According to PBE, GaCsOSe (Pmm2) (pressure: 2 GPa) has a cell volume per atom of 25.4 Å³ per atom.
According to PBEsol, NiPtFe2 (Pmmm) (under uniaxial strain of +2.4% in the [010] direction) has an a of 2.592 angstrom, a lattice parameter b of 3.704 angstrom, a c-axis lattice parameter of 5.105 angstrom, a volumetric mass density of 12.38 g/cm3, an avg. NN distance rNN of 2.480 angstrom and a shortest Pt–neighbor distance in the first coordination shell of 2.553 angstrom.
At the PET-OMat-S (machine-learned potential) level, Nb3Mg (Pm-3n) (ε_biax = +2% in the (001) plane) shows an E(ε) − E(0) of 4.603 meV atom⁻¹ and an average in-plane stress (tensile positive) of 2.137 GPa.
At the PBE level, O3-RhNaO2 (R-3m) (ε_biax = +3% in the (0001) plane) shows a theoretical Eg of 1.01 eV. In experiments on unstrained RhNaO2 (R-3m), the band gap is 1.8 eV (298 K, UV-vis diffuse reflectance).
At the PBEsol level, cubic SnMg2 shows a lowest ω_opt(Γ) (< 0 if imaginary) of 197.7 cm^-1.
According to PBEsol, GaNiO3 (R-3) (remark: not the ground state; doubtful: the run may have ended in a false, metastable or unconverged electronic or spin state) has a density of states N(E) averaged over approximately EF ± 0.2 eV of 0.721 states/eV per atom and a largest atomic spin magnetic moment of 0.705 μ_B.
At the PBEsol level, Ni6Pd3Fe2Mn (Pm) shows a formation energy from the elements of -0.06 eV per atom.
According to rVV10, WHfSTe3 (P3m1) has a formation energy from the elements of -0.37 eV per atom.
According to PBEsol, VTiO4 (Pnc2) (under uniaxial strain of -3% in the [001] direction) has a density of states N(E) averaged over approximately EF ± 0.4 eV of 0.417 states/eV per atom, a spin polarisation near the Fermi level of 91.49 %, a largest atomic spin magnetic moment of 0.934 μ_B, an E(ε) − E(0) of 6.932 meV atom⁻¹ and a uniaxial stress (+ tensile, − compressive) of -7.318 GPa.
At the SevenNet-0 (machine-learned potential) level, InRuCe2O6 (P4/mmm) (remark: without LO-TO splitting) shows a highest-frequency Γ mode without LO–TO splitting of 759 cm^-1.
According to PBEsol, Nb2LiO4 (Fd-3m) has a density of states N(E) averaged over approximately EF ± 0.4 eV of 0.415 states/eV per atom.
At the PBEsol level, Hf3Al4C6 (R-3m) (ε_biax = -0.75% in the (0001) plane) shows an ε⊥ (normal to the (0001) plane) of 0.328 %.
At the PET-OMat-S (machine-learned potential) level, Cu12Sn3Sb (Pmm2) shows a cell volume per atom of 14.6 Å³ per atom.
According to r2SCAN+D3(BJ), HfSSe (P3m1) (P3m1 configuration, 25% heteroatomic pairs) has an a of 3.683 angstrom, a c-axis lattice parameter of 24.13 angstrom, a volumetric mass density of 6.785 g/cm3 and an avg. NN distance rNN of 2.588 angstrom.
According to PBEsol, In6Se7 (P21/m) (+1.6% strain along the [010] axis, no transverse cell relaxation) has an E(ε) − E(0) of 1.468 meV atom⁻¹ and a uniaxial stress (+ tensile, − compressive) of 1.188 GPa.
According to MACE-MPA-0 (machine-learned potential), AlB3As4 (Imm2) (remark: doubtful: it includes the strain energy of another functional's geometry) has a formation energy from the elements of 0.53 eV per atom.
At the PBE level, CuKO (P4/mmm) shows a GH of 23.69 GPa, a polycrystalline Young's modulus (Hill) of 59.95 GPa, a highest Γ-point phonon frequency of the simulation cell of 766.4 cm^-1, a Voigt-Reuss-Hill Poisson ratio ν_VRH of 0.265, a longitudinal sound velocity vl (polycrystalline) of 4.731 km s⁻¹ and an isotropic aggregate VS of 2.675 km s⁻¹.
According to PET-OMat-S (machine-learned potential), In3GaP4 (P-43m) (on the lattice of In3GaAs4) has a GH of 30.60 GPa, a polycrystalline Young's modulus (Hill) of 69.76 GPa, a stiffness matrix element C11 of 62.43 GPa, a stiffness matrix element C12 of 17.23 GPa, a stiffness matrix element C44 of 37.48 GPa and a Voigt-Reuss-Hill Poisson ratio ν_VRH of 0.140.
According to MACE-MPA-0 (machine-learned potential), NiMn3La4Si4 (Pmm2) has a GH of 24.63 GPa, a polycrystalline Young's modulus (Hill) of 62.14 GPa, a Voigt-Reuss-Hill Poisson ratio ν_VRH of 0.262, a longitudinal sound velocity vl (polycrystalline) of 3.584 km s⁻¹, an isotropic aggregate VS of 2.037 km s⁻¹ and a Debye temperature derived from elastic moduli of 245.2 K.
At the PBE level, Tl6TeO6 (R-3) (+2.25% uniaxial strain along [1-100], other dimensions held) (remark: doubtful) shows a directional harmonic mean hole mass ⟨1/mh*⟩⁻¹ of 1.017 m_0.
According to PET-OMat-S (machine-learned potential), In4As3Sb (Amm2) has a bulk elastic modulus of 45 GPa.
At the PBE+D3 level, defect chalcopyrite CdAl2Te4 (I-4) (+1% uniaxial strain along [100]) shows a theoretical Eg of 1.77 eV.
At the GFN1-xTB (tight binding) level, In7PAs6 (R3) (+3% biaxial strain in the (11-20) plane, other dimensions held) shows an E(ε) − E(0) of 17.29 meV atom⁻¹ and an average in-plane stress (tensile positive) of 3.144 GPa.
At the PBE level, GeSi5 (Pmma) (at 3 GPa) shows an a of 11.59 angstrom, a lattice parameter b of 3.862 angstrom, a c-axis lattice parameter of 5.452 angstrom, a volumetric mass density of 2.900 g/cm3, an avg. NN distance rNN of 2.352 angstrom and a shortest Ge–neighbor distance in the first coordination shell of 2.390 angstrom.
At the PET-MAD-S 1.6 (machine-learned potential) level, SnSi2Ge3 (Cc) (ε_biax = -1.5% in the (001) plane) shows an E(ε) − E(0) of 5.000 meV atom⁻¹ and an average in-plane stress (tensile positive) of -2.361 GPa.
According to HSE06@PBE, Zn3S2Se (Cc) (-0.8% uniaxial strain along [100]) has a theoretical minimum vertical band gap of 3.212 eV.
At the PBE level, Cd2Sn2STe3 (Pmmm) shows a density of states N(E) averaged over approximately EF ± 0.2 eV of 0.212 states/eV per atom.
At the r2SCAN level, PdPt3GeSi3 (Pm) (ε_biax = -0.5% in the (010) plane) shows an a of 5.632 angstrom, a lattice parameter b of 3.619 angstrom, a c-axis lattice parameter of 6.011 angstrom, a volumetric mass density of 11.50 g/cm3, an avg. NN distance rNN of 2.427 angstrom and a shortest Pd–neighbor distance in the first coordination shell of 2.462 angstrom.
According to r2SCAN, InCuC2O6 (R-3) (pressure: 4.5 GPa) has a cell volume per atom of 10.0 Å³ per atom.
At the LDA level, Sc2Sb2SeTe5 (Pm) (remark: doubtful: it includes the strain energy of another functional's geometry) shows a formation energy from the elements of -0.76 eV per atom.
At the PET-OMat-S+D3(BJ) (machine-learned potential) level, CuPt-ordered GaInP2 (R3m) (-3.6% biaxial strain in (10-10), no Poisson relaxation) shows an E(ε) − E(0) of 34.28 meV atom⁻¹ and an average in-plane stress (tensile positive) of -7.232 GPa.
At the GW (G₀W₀@PBE) level, CaHBr (P63/mmc) shows a theoretical minimum vertical band gap of 5.620 eV.